PtNi (#166)
functional: GGA-PBEsol
mean atomic volume: 13.0 Å3/atom

Sn2CSi5 (#35)
functional: r²SCAN
mean atomic volume: 20.4 Å3/atom

TiRuPtAl (#99)
functional: SevenNet-l3i5 (machine-learned potential)
mean atomic volume: 14.9 Å3/atom

4H-SiC, +1.5% biaxial strain in the (0001) plane
functional: PET-OMAD-S+D3(BJ) (machine-learned potential)
mean atomic volume: 10.4 Å3/atom
measured: unstrained SiC (R3m): volume 10.33 Å³/atom (diffraction)

SrCaSn2O6 (#225), at 5 GPa
functional: PET-OMAD-S (machine-learned potential)
mean atomic volume: 12.8 Å3/atom

RbBr (P63/mmc)
functional: revPBE+D3(BJ)
mean atomic volume: 53.2 Å3/atom
measured: RbBr (Fm-3m): volume 40.65 Å³/atom (diffraction)

6H-ZnS (P63mc), -3% uniaxial strain along [0001]
functional: Stillinger-Weber (force field)
mean atomic volume: 19.7 Å3/atom
measured: unstrained ZnS (4-layer polytype, P63mc): volume 19.81 Å³/atom (diffraction)

CaMnSO2 (#123), at 2 GPa
functional: MACE-MPA-0 (machine-learned potential)
mean atomic volume: 14.3 Å3/atom

CrS2 (Fd-3m), spins alternating (001) planes
functional: GGA-PBEsol
mean atomic volume: 16.2 Å3/atom

ilmenite-type ZnSnO3 (R-3)
functional: GGA-PBEsol
mean atomic volume: 11.4 Å3/atom

Ti4CN3 (#65), +1.6% uniaxial strain along [001]
functional: GFN1-xTB (tight binding)
mean atomic volume: 9.4 Å3/atom

Ru2CuAl (#31)
functional: GGA-PBEsol
mean atomic volume: 13.0 Å3/atom

vacancy-ordered double perovskite Cs2PtBr6 (Fm-3m)
functional: PET-OMat-S (machine-learned potential)
mean atomic volume: 37.5 Å3/atom

Cd6S3Se2Te (#8), +1% uniaxial strain along [100]
functional: LDA
mean atomic volume: 26.6 Å3/atom

AlPO4 (#82), +2% biaxial strain in the (001) plane
functional: PET-MAD-S 1.6 (machine-learned potential)
mean atomic volume: 15.9 Å3/atom
measured: unstrained AlPO4 (I-4): volume 12.94 Å³/atom (diffraction)

Sr2CoReO6 (#87)
functional: SevenNet-0 (machine-learned potential)
remark: not the ground state
mean atomic volume: 12.7 Å3/atom
measured: volume 12.30 Å³/atom (diffraction)

MgAl2O4 (R3m)
functional: LAK
mean atomic volume: 9.4 Å3/atom
measured: MgAl2O4 (Fd-3m): volume 9.45 Å³/atom (diffraction)

InNa7O4 (#65)
functional: GGA-PBE
mean atomic volume: 17.9 Å3/atom

In3GaP4 (#156), +2% uniaxial strain along [1-100]
functional: r²SCAN
mean atomic volume: 24.6 Å3/atom

spinel ZnGa2O4, +3% uniaxial strain along [111]
functional: GGA-PBEsol
mean atomic volume: 10.5 Å3/atom

Co4GeSi (P-6m2)
functional: GGA-PBE
mean atomic volume: 11.1 Å3/atom

Cd3ZnS4 (#215), at 4.5 GPa
functional: LDA
mean atomic volume: 21.4 Å3/atom

Sn5C3Ge2 (#160)
functional: GGA-PBE
mean atomic volume: 21.4 Å3/atom

Sn4S3Se (#44), -3% uniaxial strain along [100]
functional: LDA
mean atomic volume: 23.0 Å3/atom

In5GaAl2As6Sb2 (Pm)
functional: GGA-PBEsol
mean atomic volume: 27.6 Å3/atom

SnGe4STe4 (#160), +1% uniaxial strain along [11-20]
functional: rev-vdW-DF2
mean atomic volume: 27.2 Å3/atom

WMoO6 (#99)
functional: GGA-PBEsol
mean atomic volume: 13.9 Å3/atom

Co2NiAl (#139)
functional: PET-OMat-S (machine-learned potential)
mean atomic volume: 11.3 Å3/atom

Pb5S4Se (#139), at 3 GPa
functional: LDA
mean atomic volume: 24.5 Å3/atom

InSbSe3 (#160), at 8 GPa
functional: PET-OMAD-S (machine-learned potential)
mean atomic volume: 21.9 Å3/atom

RuCo (R-3m)
functional: GGA-PBEsol
remark: not the ground state
mean atomic volume: 11.9 Å3/atom

Ti3Sb (Pm-3n)
functional: PET-OMAD-S (machine-learned potential)
mean atomic volume: 17.1 Å3/atom
measured: volume 17.76 Å³/atom (diffraction)